Simulation summary

formula & space group & system & experimental value & method & remark & result \\
\hline
intermetallic HfNi$_{6}$Ga & P4/mmm & - & - & r²SCAN & - & volume 12 Å³ per atom \\
strontium calcium oxide SrCa$_{3}$O$_{4}$ & P-43m & - & - & PBEsol & - & volume 18 Å³ per atom \\
rubidium chromium fluoride Rb$_{2}$CrF$_{5}$ & P4/mmm & - & Rb2CrF5 (Pnma): volume 16.11 Å³/atom (diffraction) & HSE03 & - & volume 19 Å³ per atom \\
intermetallic HfFeGa$_{5}$ & P4/mmm & -1.2% strain applied along the [100] axis & - & LAK & - & density of states within about 0.2 eV of the Fermi energy 0.317 states/eV per atom \\
Al$_{2}$Ga$_{2}$GeSb$_{2}$Te & C2 & - & - & LDA & - & directional harmonic mean hole mass ⟨1/m$_{h}$*⟩⁻¹ 0.198 m₀; formation energy referenced to the I-42m phases of Ga$_{4}$GeSb$_{2}$Te and Al$_{4}$GeSb$_{2}$Te 1.721 meV per atom \\
AgInS$_{2}$ (silver indium disulfide) & P3m1 & - & AgInS2 (tetragonal chalcopyrite, I-42d): band gap 1.87 eV & DD-RSH-CAM & - & theoretical bandgap energy 1.8 eV \\
Mg$_{4}$Ga$_{4}$PN$_{3}$ & I4mm & - & - & PBEsol & - & heat of formation -0.4 eV atom⁻¹ \\
Mg3Ca & Pm-3m & - & - & HSE06 & - & density of states within about 0.2 eV of the Fermi energy 0.500 states/eV per atom \\
intermetallic Ta$_{5}$Mo$_{3}$ & P4/mmm & - & - & PBEsol & - & density of states within about 0.2 eV of the Fermi energy 0.871 states/eV per atom; shear modulus (VRH average) 65.58 GPa; modulus of elasticity (Hill average) 180.0 GPa; elastic stiffness coefficient c$_{11}$ 376.4 GPa; elastic stiffness coefficient c$_{12}$ 166.1 GPa; elastic stiffness coefficient c$_{13}$ 166.7 GPa \\
lanthanum aluminum indium oxide LaAlIn$_{2}$O$_{6}$ & R-3 & - & - & AM05 & - & heat of formation -2.3 eV atom⁻¹ \\
A15 Mo3Pt & Pm-3n & - & - & LDA & - & heat of formation -0.1 eV atom⁻¹ \\
CdHg2S3 & P3m1 & - & - & PBEsol & - & volume 25 Å³ per atom \\
L10 VPt & - & - & - & PBEsol & - & density of states within about 0.2 eV of the Fermi energy 0.682 states/eV per atom; Fermi-surface average of v$_{F}$ 4.635 10⁵ m/s \\
Hf$_{2}$SnSe$_{4}$Te$_{2}$ & P3m1 & - & - & PBEsol & doubtful: it includes the strain energy of another functional's geometry & heat of formation -0.8 eV atom⁻¹ \\
lanthanum indium fluoride LaInF$_{6}$ & Fm-3m & - & - & r2SCAN+D4 & - & directional harmonic mean hole mass ⟨1/m$_{h}$*⟩⁻¹ 1.368 m₀ \\
Sr$_{4}$SeSBr$_{4}$ & C2/m & - & - & LDA & - & directional harmonic mean hole mass ⟨1/m$_{h}$*⟩⁻¹ 0.768 m₀ \\